First-principles data

crystal; space group; theory; mean atomic volume [Å³ per atom]; measured
Fe2VO4 (vanadium ferrite); Pmma; DFT-r2SCAN; 10.6; -
CaO12P4Sr; C2; DFT-HSE06; 14.5; -
lithium zinc iridium oxide Li4ZnIrO6; C2/m; DFT-r2SCAN; 8.9; -
Tl2CrNbCl6; C2/m; DFT-r2SCAN; 26.2; -
Mn2Au intermetallic; P6222; DFT-r2SCAN; 16.0; Mn2Au (I4/mmm): volume = 15.76 Å³/atom (diffraction)
LiNiCrO4; Imma; r2SCAN+U; 9.6; -
potassium hafnium antimonide K2HfSb2; Ibam; DFT-PBE; 40.7; -
La2AgRuO6; Pnnm; DFT-r2SCAN; 15.2; -
ScOI (scandium oxyiodide); Pmmn; HSE06+D3; 22.0; -
lanthanum osmium aluminum silicide LaOsAl4Si2; P4/mmm; DFT-PBE; 18.6; -
lithium osmium oxide LiOsO4; C2/m; r2SCAN+rVV10; 10.3; -
CGe2V6; C2/m; DFT-r2SCAN; 12.7; -
Li2Ni2O6Te; C2; r2SCAN+U; 10.3; -
CsAuHg; P63/mmc; DFT-r2SCAN; 35.7; -
BaVO3; Pm-3m; DFT-r2SCAN; 12.2; -
PtPbBi intermetallic; P213; DFT-r2SCAN; 25.9; -